ordered LiCl0.8Br0.2 [#139], at p = 4 GPa by r2SCAN+rVV10 => CBM effective mass 0.45 m0
SnAl2PbO6 [#44] by PBE => CBM effective mass 0.47 m0
CuInS2 [P63/mmc] by r2SCAN+D4 => CBM effective mass 0.33 m0 [experiment: CuInS2 (I-42d): electron mass 0.16 m_e]
cuprite (Cu2O), shear strain of +1.5% between the [001] and [110] directions by PBE+D3(BJ) => CBM effective mass 0.95 m0 [experiment: unstrained Cu2O (Pn-3m): electron mass 1 m_e]
double perovskite TaAlSr2O6 [#225] by PBEsol => CBM effective mass 0.76 m0
ordered W0.5Mo0.5Se2, 2D sheet, +2.25% uniaxial strain along the shortest lattice vector, other dimensions fixed by PBEsol => CBM effective mass 0.41 m0
ZnCdMgO3 [#8] by LDA => CBM effective mass 0.16 m0
Ti2ZrBa3O9 [#38], -1% uniaxial strain parallel to [100] by PBE => CBM effective mass 0.84 m0
ordered InGa0.5Al0.5O3 [#146] by LDA => CBM effective mass 0.23 m0
Sr2GeMnO6 [#164], at p = 3 GPa by PBEsol (remark: not the ground state) => CBM effective mass 1.76 m0
GeSc2Se2Te2 [#119] by r2SCAN => CBM effective mass 0.50 m0
In2Te5 [I4/m] by optB88-vdW => CBM effective mass 0.31 m0